PBE+D3(BJ)+SOC gives cubic perovskite CsCaBr3 (Pm-3m) a calculated min. direct gap of 4.641 eV.
r²SCAN predicts that VC2 (P6/mmm, no. 191) (on the lattice of VB2) has a magnetic moment per atom of 0.29 Bohr magnetons per atom.
GGA-PBE gives Al3N2P (P3m1, no. 156) (on the lattice of Ga3N2P) a calculated band gap of 0.00 eV.
r²SCAN predicts that ordered Ta0.5Nb0.5B (P4/mmm, no. 123) has an E_f of -0.70 eV per atom.
LDA predicts that indium(I) iodide (Cmcm, no. 63) (at 1 GPa) has a reciprocal of the direction-averaged inverse hole effective mass of 0.131 m_0.
r²SCAN predicts that lithium cyanamide (I4/mmm, no. 139) (+2% uniaxial strain along [001], other dimensions held) has a reciprocal of the direction-averaged inverse hole effective mass of 1.166 m_0, a ΔE vs. the undeformed cell of 1.874 meV/atom and a σ (uniaxial, tension positive) of 2.748 GPa.
GGA-PBE predicts that C15 ZrMo2 (Fd-3m) (-2.4% biaxial strain in the (001) plane) has a density of states within about 0.2 eV of the Fermi energy of 0.561 states/eV per atom, a ΔE vs. the undeformed cell of 16.01 meV/atom and a mean in-plane stress (negative in compression) of -5.867 GPa.
MS2 predicts that cubic potassium antimonide (Fm-3m, no. 225) has a calculated min. direct gap of 1.293 eV. Experimentally, it has a band gap of 1.4 eV (cubic, p-type).
HSE06@PBE predicts that PbFCl-type CaFCl (-3% biaxial strain in the (001) plane) has a calculated min. direct gap of 7.375 eV.
GGA-PBE predicts that aluminum nitride (+3% biaxial strain in the (0001) plane) has a V/N of 11.1 A^3/atom. Measurements on unstrained AlN (P63mc) find a volume of 10.43 Å³/atom (diffraction).
GLLB-SC gives wurtzite zinc telluride a calculated band gap of 2.18 eV. Measurements on ZnTe (P63mc) find a band gap of 2.3 eV (nanostructure, micro-photoluminescence of single nanowires at room temperature).
GGA-PBE predicts that rock-salt SrS (Fm-3m) (+0.75% biaxial strain in the (001) plane) (remark: doubtful) has a me* of 0.42 m_0.
GGA-PBEsol gives rubidium azide (P4/mmm, no. 123) (+3% biaxial strain in the (100) plane) a V/N of 20.1 A^3/atom.
r²SCAN gives ZrNbN (P3m1) a lowest zone-center optical phonon frequency (negative if imaginary) of 136.1 cm-1, a phonon-induced electrical resistivity parallel to the basal plane at 300 K of 35.85 μΩ cm, a 300 K lattice-scattering resistivity along c of 22.80 μΩ cm, an electron-phonon coupling strength λ of 0.262 and an electron mean free path at 300 K of 9.601 nm.
PBE+D3(BJ) gives ordered Mg0.5Zn0.5F2 (I41md, no. 109) a me* of 0.49 m_0.
HSE06@PBE gives CdCl2 (R-3m) (+2.4% uniaxial strain along [11-20]) a calculated band gap of 4.65 eV. Experimentally, unstrained CdCl2 (R-3m) has a band gap of 6.4 eV (single crystal, near-normal-incidence reflectance).
LDA gives niobium a density of states within about 0.4 eV of the Fermi energy of 1.302 states/eV per atom.
GGA-PBEsol gives cubic aluminum phosphide (+1% uniaxial strain along [111]) (remark: without LO-TO splitting) a highest-frequency Γ mode without LO–TO splitting of 433 cm-1. When unstrained AlP (sphalerite, F-43m) is measured, the zone-centre TO phonon is 439 cm⁻¹ (298 K).
PBE+D3(BJ) gives AlBAs2 (P-4m2) a V/N of 18.1 A^3/atom.
GGA-PBEsol predicts that rubidium dichloroiodide (R-3m, no. 166) has a calculated min. direct gap of 2.438 eV.
r²SCAN predicts that CsCl-type cobalt aluminide (+2% uniaxial strain along [001], other dimensions held) has a density of states within about 0.2 eV of the Fermi energy of 0.372 states/eV per atom, a Drude plasma energy ħω_p averaged over directions of 3.772 eV, an intraband plasma frequency ωp (E ∥ ab) of 3.710 eV, a Drude plasma energy ħω_p along the c axis of 3.894 eV, a directionally averaged resistivity–mean free path product of 19.50 10⁻¹⁶ Ω m² and a basal-plane resistivity scaling figure of merit (ρ0λ) of 21.09 10⁻¹⁶ Ω m².
PET-OMAD-S (machine-learned potential) predicts that Al5MoTi2 (P4/mmm, no. 123) has a shear modulus (VRH average) of 67.15 GPa, a Young's modulus (Voigt–Reuss–Hill average) of 170.2 GPa, an elastic stiffness constant C11 of 170.8 GPa, an elastic stiffness constant C12 of 112.0 GPa, an elastic stiffness constant C13 of 85.93 GPa and an elastic stiffness constant C33 of 185.9 GPa.
r²SCAN gives ZrHfCN (P3m1, no. 156) a V/N of 12.3 A^3/atom.
GGA-PBEsol predicts that zinc-blende ZnS (F-43m, no. 216) (+2.4% biaxial strain in the (001) plane) (remark: without LO-TO splitting) has a highest-frequency Γ mode without LO–TO splitting of 274 cm-1. When unstrained ZnS (F-43m) is measured, the highest zone-centre phonon is 276.9 cm⁻¹ (inelastic neutron scattering at room temperature).